Computed values

We ran RPA on magnesite (MgCO₃) (based on the r2SCAN crystal structure) (remark: Reuss's bound; only a stand-in for this quantity) and found that its B_0 is 113 GPa. In experiments on MgCO3 (R-3c), the bulk modulus is 112 GPa (calcite type, acoustic measurement).
When tetragonal MnGeAs₂ (space group I-42d, #122) is calculated with optB88-vdW (remark: in its own antiferromagnetic order), the magnetic moment is 0.00 μ_B/atom.